Computed values

formula; space group; theory; remark; result; experiment
La2Pd3CuSi4; P-4m2; r2SCAN meta-GGA; -; "magnitude of C_Q(Cu) 4.40 MHz; Cu NQR frequency ν_NQR (highest line) 2.20 MHz"; -
Gd3BiO4I4; Amm2; r²SCAN+rVV10; -; "average Bader charge of Gd 2.07 e; average Bader charge of Bi 1.81 e; average Bader charge of O -1.34 e; average Bader charge of I -0.67 e"; -
Cs2LiAsO4; Cmc21; r2SCAN meta-GGA; -; mean atomic volume 18.8 Å^3/atom; volume 18.69 Å³/atom (diffraction)
Pd14InSb; P4/mmm; r2SCAN meta-GGA; -; "unscreened intraband plasma energy 4.13 eV; minimum unscreened ħω_p over polarizations 4.06 eV; −Re(ε)/Im(ε) at a wavelength of 633 nm 0.61; solar absorptance α_s (opaque) 32 %; visible transmittance T_vis at a film thickness of 10 nm 25 %; hyperbolic window width 0.00 eV"; -
CaFeO3; Imma; r²SCAN+U; -; local magnetic moment on Fe 3.48 μ_B; CaFeO3 (Pnma): ordered moment 3.5 μB (for Fe, the larger of two Fe moments, in a spiral model, at 15 K, by neutron diffraction, on a powder)
CuPtF6; P-1; r2SCAN meta-GGA; -; "average Bader charge of Cu 1.49 e; average Bader charge of Pt 2.06 e; average Bader charge of F -0.59 e"; -
MnFeIrGa; F-43m; r2SCAN meta-GGA; metallic, and in good metals electrons carry most of the heat; "ratio of bulk to shear moduli (K/G) 2.42; longitudinal speed of sound 4.70 km/s; transverse acoustic velocity 2.43 km/s; mean sound speed 2.72 km/s; θ_D 341 K; minimum lattice contribution to the thermal conductivity 0.95 W/mK"; -
Y3Ni7Pd2; R-3m; r2SCAN meta-GGA; -; magnetization M 0.12 μB/atom; -